DFT results

tetragonal tungsten disilicide (110) surface (I4/mmm, #139), slab thickness = 11.3 Å by WC => density of states within about 0.2 eV of the Fermi level 0.470 states/eV per atom
Al1 Ga2 P3 (P3m1, #156), neutral vacant P site (next to 3 Al and 1 Ga), 24-site supercell by DFT-PBE => mean outward shift of the defect site's first shell of neighbours -0.136 Å, largest shift of a host atom 0.444 Å
GeSiO4 (P21/c), Cr substituting for Ge, 1 in 8 by DFT-HSE06 => computed gap between filled and empty levels 1.898 eV, net spin moment of the cell 2 μB, largest spin moment on one atom 1.723 μB
tetragonal zirconia by DFT-r2SCAN => computed band gap 4.60 eV; vs lab value: band gap = 5.8 eV (tetragonal)
SrMgSe2 (P4/mmm) by DFT-PBEsol (remark: without LO-TO splitting) => top optical phonon 208 cm-1
N2 Nb1 Ti1 (001) surface (I41/amd, #141), slab thickness = 4.3 Å by DFT-PBEsol => surface energy 1.42 J/m2
6R-tantalum disulfide, 2D sheet, number of layers: 2 by PBE+D3(BJ) (remark: doubtful) => work function 5.90 eV; vs lab value: TaS2 (P63/mmc): work function = 5.6 eV
CaSeO4 (I41/a), In substituting for Ca, 1 in 4 by DFT-PBEsol => lattice constant c 11.62 Å, mean distance from the doped site to its 8 nearest neighbours 2.364 Å, change in volume per atom -0.983 %
ordered HfSn0.5Ge0.5O4 (Pm, #6) by DFT-PBEsol => energy of formation -2.54 eV/atom
B2 CoFe (Pm-3m), (110) surface, 7.9 Å film by DFT-PBEsol => mean distance to the nearest neighbour 2.378 Å, distance between the film's outermost nuclei 5.982 Å, shortest distance between two atoms 2.330 Å
chalcopyrite copper gallium diselenide (110) surface, slab thickness = 9.8 Å by DFT-r2SCAN => electron affinity 3.95 eV; vs lab value: CuGaSe2 (I-42d): electron affinity = 4 eV
sodium yttrium sulfide (11-20) surface (R-3m, #166), slab thickness = 6.0 Å by optB88-vdW => ionization energy 4.75 eV
TiNiCd (P-62m) by DFT-PBEsol => volume 14.9 Å³/atom
ordered Mg0.25Cd0.5Zn0.25S (010) surface (Cm, #8), slab thickness = 6.0 Å by DFT-PBEsol => computed smallest direct gap 2.446 eV
Mn1 Re1 S4 (P-1, #2) by MACE-MPA-0+D3(BJ) (machine-learned potential) => bulk modulus 58 GPa
palladium diselenide (Pa-3, #205), neutral vacant Se site, selenium-rich, 24 atoms/cell by PET-MAD-S 1.6 (machine-learned potential) => defect formation energy 1.20 eV
Re1 Ti1 (010) surface (Cmmm, #65), slab thickness = 9.1 Å by DFT-PBE => surface energy 2.51 J/m2
diamond (carbon), (111)-oriented surface, d_slab = 10.3 Å, hydrogen termination by HSE06@PBE => ionization energy 4.15 eV
InScZnO4 (R3m), (11-20) surface, 5.1 Å film by PW91 => ionization energy 5.29 eV
C6 Mo1 Ta5 (100) surface (C2/m, #12), slab thickness = 14.1 Å by DFT-r2SCAN => work function 4.13 eV
TiAu2 (I4/mmm), Zr substituting for Ti, under -0.8% of biaxial strain in the (001) plane, 20% Zr by DFT-PBEsol => density of states within about 0.4 eV of the Fermi level 0.605 states/eV per atom, spin polarisation near the Fermi level 21.78 %, net spin moment of the cell 1.658 μB, largest spin moment on one atom 0.301 μB
NiCu2Al (F-43m), (110) surface, 10.1 Å film by DFT-r2SCAN => surface energy 1.78 J/m2
S2 Se2 Ta1 W1 (P-6m2, #187), Br-for-S substitution, site fraction 1/8 by r2SCAN+rVV10 (remark: doubtful: it includes the strain energy of another functional's geometry) => substitution energy 1.36 eV
ordered Hf0.5Ti0.5Si2 (F222, #22), neutral interstitial C atom, relative to the pure elements, supercell of 36 atoms by MACE-MPA-0 (machine-learned potential) => defect formation energy 2.03 eV
α-vanadium pentoxide (010) surface, slab thickness = 11.5 Å by DFT-PBEsol => electron affinity 5.42 eV; vs lab value: V2O5 (Pmmn): electron affinity = 6.46 eV
AgCl, (001) film, about 11 Å thick by PBE0@PBE => computed smallest direct gap 4.598 eV
AgAuIn2O4 (P-6m2), (11-20) surface, 6.6 Å film by DFT-PBEsol => density of states within about 0.2 eV of the Fermi level 0.072 states/eV per atom
ferroelectric orthorhombic hafnium oxide (100) surface, slab thickness = 10.4 Å by PW91 => ionization energy 7.20 eV
Cd3Zn2S5 (Cm) by DFT-PBE => lattice constant a 13.40 Å, lattice constant b 4.031 Å, lattice constant c 9.952 Å
antifluorite Na2S (Fm-3m), (111) surface, 11.3 Å film by LAK (remark: doubtful: it includes the strain energy of another functional's geometry) => surface energy 0.32 J/m2
alpha-LiMgP, As-for-P substitution, site fraction 1/16 by DFT-PBEsol => substitution energy 0.11 eV
Al3 Cu1 (010) surface (R-3m, #166), slab thickness = 4.2 Å by DFT-r2SCAN (remark: doubtful) => density of states within about 0.2 eV of the Fermi level 0.330 states/eV per atom